crystal & space group & system & functional & remark & result & experiment \\
\hline
GaInSeTe & #187 & - & PBE+D3 & - & computed band gap 0.00 eV & - \\
FeS & P63/mmc & - & DFT-LDA & - & density of states within about 0.2 eV of the Fermi level 0.965 states/eV per atom; mean Fermi velocity 2.769 10⁵ m/s & - \\
CuFeLa$_{4}$O$_{8}$ & #65 & -0.8% equibiaxial strain in (010) & PET-OMat-S (machine-learned potential) & - & volume 14.6 Å³ per atom & - \\
MoN$_{2}$Zr & #166 & - & GGA-PBEsol & - & volume 10.8 Å³ per atom & - \\
ordered In$_{0.25}$Ga$_{0.75}$Te & #156 & - & PET-MAD-S 1.6+D3(BJ) (machine-learned potential) & - & volume 31.4 Å³ per atom & - \\
Sc2TiAlO6 & P4/mmm & - & MACE-MPA-0 (machine-learned potential) & - & lowest optical phonon at the zone centre (negative if imaginary) -233.0 cm⁻¹ & - \\
NbO$_{4}$V & #65 & -2.4% axial strain in the [100] direction & SevenNet-0 (machine-learned potential) & - & energy relative to the unstrained cell 7.407 meV/atom; uniaxial stress, positive in tension -8.481 GPa & - \\
GeLaSc & #139 & - & GGA-PBE & - & volume 26.3 Å³ per atom & - \\
CuBr & P63mc & - & GGA-PBEsol & - & volume 21.8 Å³ per atom & volume 23.77 Å³/atom (diffraction) \\
Mg2GeSiO6 & Cc & - & SevenNet-l3i5 (machine-learned potential) & - & lowest optical phonon at the zone centre (negative if imaginary) 94.70 cm⁻¹ & - \\
FeMnPd$_{2}$ & #47 & - & GGA-PBE & not the ground state & energy of formation -0.09 eV per atom & - \\
AlN & - & - & r2SCAN meta-GGA & - & volume 10.4 Å³ per atom & volume 10.43 Å³/atom (diffraction) \\
corundum V2O3 & R-3c & +2.4% uniaxial strain along [0001] & GGA-PBEsol & doubtful & density of states within about 0.2 eV of the Fermi level 0.321 states/eV per atom; spin polarisation near the Fermi level -6.38 % & - \\
Mo$_{3}$Te$_{8}$Zr & #6 & external pressure of 0.5 GPa & rVV10 & - & density of states within about 0.4 eV of the Fermi level 0.518 states/eV per atom & - \\
MnO$_{2}$ & #102 & -3% equibiaxial strain in (001) & SevenNet-l3i5 (machine-learned potential) & - & energy relative to the unstrained cell 16.56 meV/atom; mean in-plane stress, positive in tension -10.02 GPa & - \\
Hf$_{2}$O$_{8}$TiW & #6 & -2.4% equibiaxial strain in (001) & GGA-PBEsol & - & volume 11.4 Å³ per atom & - \\
In2Ga3AlAs6 & P3m1 & - & AM05 & doubtful: it includes the strain energy of another functional's geometry & energy of formation -0.28 eV per atom & - \\
Sr2NiCoO6 & P4/mmm & -3.6% biaxial strain in the (100) plane, other dimensions held & GGA-PBE & - & density of states within about 0.2 eV of the Fermi level 0.793 states/eV per atom; spin polarisation near the Fermi level -77.33 %; largest spin moment on one atom 1.860 μB; energy relative to the unstrained cell 34.38 meV/atom; mean in-plane stress, positive in tension -14.82 GPa & - \\
Cd3SSe2 & I-4m2 & - & SevenNet-0 (machine-learned potential) & - & energy of formation -0.63 eV per atom & - \\
AgCsMgSe$_{2}$ & #115 & - & r2SCAN meta-GGA & - & volume 31.4 Å³ per atom & - \\
Y3AlAs4 & P3m1 & at 8 GPa & GGA-PBE & doubtful: the cell's symmetry or starting geometry may have kept it from a lower structure & computed band gap 0.00 eV & - \\
I$_{2}$Li$_{4}$Se$_{2}$Sr & #123 & sheared by +1.5% between the [001] and [100] axes & GW (G0W0@PBE) & - & computed smallest direct gap 3.852 eV & - \\
O$_{3}$Y$_{2}$ & #164 & lattice parameters set to La$_{2}$O$_{3}$ values & CHGNet 0.3.0 (machine-learned potential) & without LO-TO splitting & top optical phonon 416 cm⁻¹ & unstrained O3Y2 (Ia-3): highest zone-centre phonon 592 cm⁻¹ (powder, Raman) \\
monoclinic AlNbO$_{4}$ & - & uniaxial ε_[100] = +1%, ε$_{⊥}$ = 0 & GGA-PBE & - & energy relative to the unstrained cell 0.924 meV/atom; uniaxial stress, positive in tension 2.692 GPa & - \\